Ta5W4Cu (P4/mmm), (110) surface, 6.8 Å film
functional: DFT (PBEsol)
density of states N(E) averaged over approximately E<sub>F</sub> ± 0.2 eV: 0.992 states/eV per atom

Fe<sub>2</sub>MnNi<sub>2</sub>(0001) surface (#166), slab thickness = 12.0 Å
functional: HSE06 hybrid DFT
remark: doubtful: the cells may be in different spin or electronic states, so their differences needn't come from the stated change
density of states N(E) averaged over approximately E<sub>F</sub> ± 0.2 eV: 0.201 states/eV per atom
spin polarization P close to the Fermi level: -3.96 %

N<sub>4</sub>Ti<sub>3</sub>V<sub>2</sub>(110) surface (#12), slab thickness = 11.1 Å
functional: HSE12s
density of states N(E) averaged over approximately E<sub>F</sub> ± 0.2 eV: 0.199 states/eV per atom

YCu2Si2, (100) film, about 8 Å thick, with Ag for the outermost Cu
functional: DFT (PBEsol)
density of states N(E) averaged over approximately E<sub>F</sub> ± 0.2 eV: 0.471 states/eV per atom

NbSiY(100) surface (#139), slab thickness = 5.9 Å
functional: HISS
density of states N(E) averaged over approximately E<sub>F</sub> ± 0.2 eV: 0.625 states/eV per atom

PuBi (Fm-3m)
functional: WC
remark: not the ground state
density of states N(E) averaged over approximately E<sub>F</sub> ± 0.2 eV: 4.748 states/eV per atom
⟨v<sub>F</sub>⟩: 0.674 10⁵ m/s
spin polarization P close to the Fermi level: 94.85 %
max. atomic spin moment m<sub>s</sub>: 4.942 μ_B
measured: ordered moment 0.5 μB (for Pu)

Ti2NiAl (I4/mmm), (100) surface, 8.2 Å film
functional: r2SCAN meta-GGA
density of states N(E) averaged over approximately E<sub>F</sub> ± 0.2 eV: 0.917 states/eV per atom

CuNi<sub>2</sub>W(110) surface (#123), slab thickness = 3.8 Å
functional: DFT-LDA
density of states N(E) averaged over approximately E<sub>F</sub> ± 0.2 eV: 1.029 states/eV per atom